At the PBE level, InGa₃Al₂N₆ (indium gallium aluminum nitride) in Cm, no. 8 (biaxially strained by +0.75% in the (001) plane) shows an average volume per atom of 12.2 Å³/atom.
At the LDA level, cinnabar-type HgO in P3121 shows an average volume per atom of 14.3 Å³/atom. Experimentally, HgO (Imm2) has a volume of 16.13 Å³/atom (diffraction).
At the SevenNet-l3i5+D3(BJ) (machine-learned potential) level, LuSi₂NbO₈ in I4̄m2, no. 119 (biaxially strained by -1.5% in the (001) plane) shows an average volume per atom of 10.7 Å³/atom.
According to PBE, Nd₃Fe₃Si₈ (neodymium iron silicide) in Immm, no. 71 has an average volume per atom of 16.4 Å³/atom.
According to PBE+D3(BJ), In5GaTe2Se4 in P3m1 has an average volume per atom of 30.3 Å³/atom.
At the PET-OMAD-S (machine-learned potential) level, rutile ZnF2 in P42/mnm (+2.4% biaxial strain in the (001) plane) shows an average volume per atom of 11.9 Å³/atom. Experimentally, unstrained ZnF2 (P42/mnm) has a volume of 11.55 Å³/atom (diffraction).
At the MACE-MPA-0 (machine-learned potential) level, PbAl2TiO6 in I-42m (at 5 GPa) shows an average volume per atom of 10.1 Å³/atom.
At the r2SCAN level, Sc₂BN₃ in P3m1, no. 156 shows an average volume per atom of 11.9 Å³/atom.
According to PBEsol, cubic barium metatitanate in Pm3̄m, no. 221 (biaxially strained by +0.75% in the (110) plane) has an average volume per atom of 12.8 Å³/atom. When unstrained BaTiO3 (Pm-3m) is measured, the volume is 12.86 Å³/atom (diffraction).
At the PET-OMAD-S (machine-learned potential) level, PtCuAl₃ intermetallic in P3m1, no. 156 (biaxially strained by +2% in the (0001) plane) shows an average volume per atom of 15.8 Å³/atom.
According to PET-OMat-S (machine-learned potential), FeNiF4 in Cmmm has an average volume per atom of 12.2 Å³/atom.
At the PBEsol level, SnC (tin monocarbide) in P6₃mc, no. 186 (uniaxially strained by -3% along [11̄00]) shows an average volume per atom of 15.6 Å³/atom.